Calculated properties

DFT-r2SCAN run on CdAg₂GeS₃Se (Cm) finished: wavenumber of the lowest-lying optical phonon at the Brillouin zone centre (negative if imaginary) = 32.03 cm⁻¹
DFT-r2SCAN run on wurtzite-derived Mg₂PN₃, +2% biaxial strain in the (100) plane finished: cell parameter a = 9.592 Å, b = 5.758 Å, lattice constant c = 4.785 Å, density = 3.056 g/cm^3, average nearest-neighbor distance ⟨d_NN⟩ = 1.781 Å, minimum distance from N to its nearest neighbors = 1.618 Å; vs lab value: Mg2PN3 (Cmc21): a = 9.705 Å (powder X-ray diffraction, on the paper's own axes)
DFT-r2SCAN run on HgYCsBr₆ (P312), at 1 GPa finished: atomic volume = 37.7 Å³/atom
DFT-HSE06 run on Al₃InAsSb₃ (P3m1), on the lattice of InGa3AsSb3 (remark: without LO-TO splitting) finished: highest optical phonon frequency at Γ = 355 cm⁻¹
AM05 run on GaZn₂CuTe₄ (I4̄2m), +1.6% biaxial strain in the (100) plane finished: E_strained − E_unstrained = 2.863 meV per atom, mean in-plane normal stress in the tension-positive convention = 1.047 GPa
PET-MAD-S 1.6 (machine-learned potential) run on ZnSn₂PbS₄ (Cm) finished: Hill shear modulus = 14.31 GPa, polycrystalline Young's modulus (Hill) = 36.08 GPa, Poisson's ratio (Voigt–Reuss–Hill average) = 0.261, longitudinal sound speed in the polycrystalline material = 2.928 km s⁻¹, transverse sound velocity v_t of the polycrystalline aggregate = 1.665 km s⁻¹, Debye temperature from elastic wave velocities = 186.8 K
DFT-PBEsol run on GePb₂Si₂C₄Sn (P1), +1% uniaxial strain along [001] finished: atomic volume = 16.1 Å³/atom
DFT-r2SCAN run on GaAu₂MgBa (I4̄m2) finished: heat of formation = -0.64 eV/atom
DFT-PBEsol run on GaVO₄ (gallium vanadate) (Cmcm) finished: wavenumber of the lowest-lying optical phonon at the Brillouin zone centre (negative if imaginary) = 148.9 cm⁻¹, average high-frequency dielectric constant = 4.454, long-wavelength index of refraction (isotropic average) = 2.110
r2SCAN+SOC run on ScGe (scandium monogermanide) (P2₁/m) finished: near-Fermi-level density of states (DOS, window half-width ≈ 0.4 eV) = 0.476 states/eV per atom
DFT-HSE06 run on CsRbZn2I6 (Cm) finished: ω_max(Γ) of the simulation cell = 193.4 cm⁻¹, ΔH_mix relative to CsZnI₃ (Cmc21) and RbZnI₃ (Cmc21) = 0.193 meV per atom
HISS run on NaBVO₄ (I4̄) finished: theoretical band gap = 4.06 eV
DFT-r2SCAN run on NiFeCo₂Zr₂ (C2/m) finished: near-Fermi-level density of states (DOS, window half-width ≈ 0.2 eV) = 0.824 states/eV per atom, spin polarisation of the electronic states near the Fermi level = -14.17 %, maximum atom-resolved spin moment = 2.599 μB
DFT-PBEsol run on NaLuPo2 (R-3m) finished: atomic volume = 32.1 Å³/atom
DFT-r2SCAN run on Al₃Ru₄W (Pmmm) finished: electron-phonon coupling parameter = 0.263, electron mean free path (EMFP) at 300 K = 11.32 nm
EAM (force field) run on ZrTi2W (P4/mmm) finished: c44 = 97.04 GPa, Poisson's ratio (Voigt–Reuss–Hill average) = 0.335, longitudinal sound speed in the polycrystalline material = 5.210 km s⁻¹, transverse sound velocity v_t of the polycrystalline aggregate = 2.593 km s⁻¹, Debye temperature from elastic wave velocities = 330.9 K
HISS run on Rh₁₀ScZr (C2/m), -2.25% uniaxial strain along [100], other dimensions held finished: theoretical band gap = 0.00 eV
AM05 run on Hg₄Mg₂S₃Se₃ (P2/m) finished: near-Fermi-level density of states (DOS, window half-width ≈ 0.4 eV) = 0.263 states/eV per atom
LAK run on B₃PSb₂ (P3m1) (remark: doubtful: it includes the strain energy of another functional's geometry) finished: heat of formation = 0.23 eV/atom
DFT (LDA) run on TaAl₂C₃ (P3̄m1) finished: theoretical band gap = 0.00 eV
DFT-HSE06 run on Al₂TaTi₅C₄ (P3̄m1) finished: near-Fermi-level density of states (DOS, window half-width ≈ 0.4 eV) = 0.262 states/eV per atom
DFT-r2SCAN run on ZnLi₃ (I4/mmm) (remark: without LO-TO splitting) finished: highest optical phonon frequency at Γ = 400 cm⁻¹
DFT-HSE06 run on ZnPt₃CaSr (R3m) finished: compression modulus = 108 GPa
DFT-PBEsol run on V₃HfN₄ (Pmm2), on the lattice of HfNb3N4 finished: total magnetic moment per atom = 0.08 μB per atom
DFT-r2SCAN run on Al₅GaP₅As (Cm), +1% biaxial strain in the (001) plane finished: atomic volume = 21.2 Å³/atom
r2SCAN+D3(BJ) run on Hf2SnSe6 (R-3) finished: wavenumber of the lowest-lying optical phonon at the Brillouin zone centre (negative if imaginary) = 47.21 cm⁻¹
Stillinger-Weber (force field) run on ZnHgCd₂Te₄ (Cm) (remark: without LO-TO splitting) finished: highest optical phonon frequency at Γ = 256 cm⁻¹
DFT-PBEsol run on Zn₂Be₃SeTe₄ (R3m), -1.5% uniaxial strain along [11-20] (remark: without LO-TO splitting) finished: highest optical phonon frequency at Γ = 523 cm⁻¹
r2SCAN-L run on IrTa (P4/mmm) finished: near-Fermi-level density of states (DOS, window half-width ≈ 0.2 eV) = 0.753 states/eV per atom, mean Fermi velocity ⟨v_F⟩ = 6.208 10⁵ m/s
DFT-PBEsol run on AuLiBa₂As₂ (P6̄m2), +1% biaxial strain in the (10-10) plane finished: wavenumber of the lowest-lying optical phonon at the Brillouin zone centre (negative if imaginary) = 62.51 cm⁻¹
DFT-r2SCAN run on In₇P₄Sb₃ (R3m) finished: atomic volume = 29.6 Å³/atom
GFN1-xTB (tight binding) run on Al₃PAs₂ (Pmm2) (remark: without LO-TO splitting) finished: highest optical phonon frequency at Γ = 418 cm⁻¹